Simulation summary

Q: What does rev-vdW-DF2 give for Si$_{3}$C$_{2}$Ge (P3m1, No. 156)?
A: The V/N is 14.0 A^3/atom.

Task: estimate the DFT (PBEsol) result for Pb$_{2}$SnTiO$_{6}$ (Fm-3m, No. 225).
Answer: V/N 12.8 A^3/atom

Task: estimate the PET-OMat-S (machine-learned potential) result for TaSiC2 (P63mc).
Answer: V/N 12.4 A^3/atom

Q: What does DFT-LDA give for ZnSiN$_{2}$ (P-6m2, No. 187) (external pressure of 3 GPa)?
A: The V/N is 11.0 A^3/atom.

In the lab, unstrained GaAs (F-43m) shows a volume of 22.59 Å³/atom (diffraction).
Q: What does DFT (PBE) give for wurtzite GaAs (uniaxial strain ∥ [0001]: +0.75%)?
A: The V/N is 24.1 A^3/atom.

Task: estimate the DFT (PBE) result for PbCdF4 (P4/mmm) (-1.5% uniaxial strain along [110]).
Answer: V/N 15.6 A^3/atom

Q: What does DFT (PBEsol) give for BaFe2ZrO6 (P4/mmm) (remark: doubtful)?
A: The V/N is 10.7 A^3/atom.

Task: estimate the DFT (PBE) result for Li$_{2}$PbSn (P4/mmm, No. 123) (uniaxial strain ∥ [110]: -1.5%).
Answer: V/N 21.5 A^3/atom

Task: estimate the GFN1-xTB (tight binding) result for InGaAlP$_{3}$ (Cm, No. 8).
Answer: V/N 23.1 A^3/atom

Task: estimate the PET-OMat-S (machine-learned potential) result for Ta3NbGe4 (Pmmm).
Answer: V/N 18.3 A^3/atom

Q: What does r2SCAN meta-GGA give for HgPb$_{2}$Sn (Cm, No. 8) (external pressure of 3 GPa)?
A: The V/N is 27.0 A^3/atom.

Q: What does PET-OMat-S (machine-learned potential) give for PbSnSe2 (R-3m) (at 2 GPa)?
A: The V/N is 27.8 A^3/atom.